Computed values

Crystal	Symmetry	System	Theory	Remark	Result	experiment
ordered W0.5Mo0.5	Cmme, no. 67	-	MACE-MPA-0 (machine-learned potential)	-	heat of formation -0.01 eV/atom	-
ErOs2Si2	I4/mmm, no. 139	(100) slab, 6.2 Å film	DFT (r2SCAN)	-	WF 4.41 eV	-
NiAs-type SnCu	-	titanium at the tin position, 1 in 16	DFT (r2SCAN)	-	ΔE_sub 0.66 eV	-
Mn2Fe3Co	P3m1, no. 156	zinc at the cobalt position, 1 in 6	PBEsol+DMFT	-	largest lasting magnetic moment of any d shell in the paramagnetic regime 2.518 μB; largest instantaneous d-electron local moment 2.998 μB	-
Be2Zr	P6/mmm, no. 191	(11-20) slab, 9.5 Å film	DFT (LDA)	-	calculated bandgap 0.00 eV	-
MgIr2Zn6	-	(11-20) film, about 7 Å thick ({10-10} on the underlying hexagonal axes), with Ag for the outermost Zn	DFT (r2SCAN)	-	WF 4.08 eV	-
Y3RhIn2Al3	P31m, no. 157	silicon at the aluminum position, 1 in 9	DFT-PBEsol	-	ΔE_sub 0.03 eV	-
Ti3Ru2Cu	P4/mmm, no. 123	-	hybrid DFT (HSE06)	-	density of states N(E) averaged over approximately E_F ± 0.4 eV 0.483 states/eV per atom	-
IrSn	P-3m1, no. 164	zinc at the tin position, 1 in 18	sX-LDA	-	density of states N(E) averaged over approximately E_F ± 0.4 eV 0.307 states/eV per atom	-
Rb3KZn2Ge2	Pm, no. 6	neutral hydrogen interstitial defect, 32-atom cell	hybrid DFT (HSE06)	doubtful	net spin magnetisation per cell 1 μB	-
Bi2Si3O9	P6_3/m, no. 176	manganese at the silicon position, 1 in 6	BEEF-vdW	-	calculated HOMO-LUMO energy gap ΔE_HL 0.550 eV	-
WMo3Se4Te4	Cm, no. 8	-	rVV10	-	calculated min. direct gap 1.090 eV	-
Cu2GeSSe2	Cmc2_1, no. 36	(100) slab, 5.8 Å film	hybrid DFT (HSE06)	-	ionization potential (IP) 5.84 eV	-
W3Sn	Pm-3n, no. 223	-	DFT-PBEsol	-	density of states N(E) averaged over approximately E_F ± 0.4 eV 0.509 states/eV per atom	-
Sb2SeTe2	P-1, no. 2	2D sheet, 2 layers	r²SCAN+D3(BJ)	-	calculated min. direct gap 0.615 eV	bulk Sb2SeTe2 (alloy, R-3m): band gap = 0.24 eV (300 K, infrared transmission)
Au2Sn3	R-3c, no. 167	(10-11) slab, 11.7 Å film	r²SCAN-L	-	WF 4.36 eV	-
ScZr3Pd12	P4/mmm, no. 123	indium at the palladium position (site 4 of 5), 1 in 24	DFT-PBEsol	-	ΔE_sub 1.73 eV	-
Sr4Pd5Zn3	P-6m2, no. 187	magnesium at the zinc position (site 2 of 2), 1 in 9	hybrid DFT (HSE06)	-	ΔE_sub 0.24 eV	-
RhZn7	Fm-3m, no. 225	neutral zinc vacancy (next to 12 Zn), 32-atom cell	mBEEF	-	density of states N(E) averaged over approximately E_F ± 0.4 eV 0.347 states/eV per atom	-
Cd6HgS6Se	R3m, no. 160	-	DFT-PBEsol	-	lattice parameter along the a axis 4.150 Å; unit-cell edge length c 71.12 Å	-
MnAl	Pm-3m, no. 221	tin at the manganese position, 1 in 16	hybrid DFT (HSE06)	-	density of states N(E) averaged over approximately E_F ± 0.4 eV 0.340 states/eV per atom; spin polarisation near the Fermi level -47.09 %; maximum local spin moment 4.093 μB	-
MnPd2Sn	Fm-3m	-	r²SCAN+rVV10	-	density of states N(E) averaged over approximately E_F ± 0.2 eV 0.373 states/eV per atom; average Fermi velocity 8.411 10⁵ m/s; spin polarisation near the Fermi level -9.72 %; maximum local spin moment 4.269 μB	ordered moment = 4.2 μB (for Mn)
Rb3OI	P6_3/mmc, no. 194	(11-20) slab, 15.4 Å film	HSEsol+SOC	-	calculated bandgap 1.70 eV	-
LaRhPdSbAs	P4/nmm	(100) surface, 8.9 Å film	hybrid DFT (HSE06)	doubtful: it includes the strain energy of another functional's geometry	surface energy γ 1.11 J/m²	-
TaPd3	-	(10-10) film, about 14 Å thick ({10-10} on the underlying hexagonal axes), with Ni for the outermost Pd	WC	-	density of states N(E) averaged over approximately E_F ± 0.2 eV 0.585 states/eV per atom	-
Sc2Al3Ge2	C2/m, no. 12	-	BEEF-vdW	-	heat of formation -0.46 eV/atom	-
PuGe3	P4/mmm, no. 123	yttrium at the plutonium position, 1 in 8	DFT-PBEsol	-	ΔE_sub 0.43 eV	-
Hf2VSe3Te3	Cm, no. 8	2D sheet, 2 layers	r²SCAN+D3(BJ)	-	cleaving energy 0.37 J/m²	-
HfV3Co4Si4	Pm	-	DFT (r2SCAN)	-	D_calc 7.597 g/cm3; average nearest-neighbor distance ⟨d_NN⟩ 2.336 Å; lattice parameter along the a axis 6.043 Å; length of lattice vector b 3.593 Å; unit-cell edge length c 6.841 Å; interaxial angle β in the conventional cell 90.69 degrees	-
Ti4O5	I4/m	Ag substituting for Ti, 1 in 16	DFT (LDA)	-	density of states N(E) averaged over approximately E_F ± 0.4 eV 0.375 states/eV per atom	-
TiZr2TaSe8	C2/m, no. 12	-	HSE12	-	density of states N(E) averaged over approximately E_F ± 0.4 eV 0.251 states/eV per atom	-
TiNbMo2	P4/mmm	Pb substituting for Mo, 1 in 16	DFT (LDA)	-	density of states N(E) averaged over approximately E_F ± 0.4 eV 1.064 states/eV per atom	-